Computed values

Compound & Symmetry & Case & Functional & Remark & Result & experiment \\
\hline
L11 PtPd & - & (11-20)-oriented surface, slab thickness = 9.8 Å & r2SCAN & - & work function 5.05 eV & - \\
2H-WSSe & P6$_{3}$mc, hexagonal & - & rSCAN & - & computed band gap 0.90 eV & WSSe (P3m1): optical gap 1.84 eV (film, 1 layer, photoluminescence band centre) \\
Ti$_{3}$SeS$_{2}$ & Cm, monoclinic & - & PBEsol & - & bulk modulus 147 GPa & - \\
SnPtS3Se & Pm & sheet, 1 layer & LDA & doubtful: it includes the strain energy of another functional's geometry & formation energy -0.44 eV per atom & - \\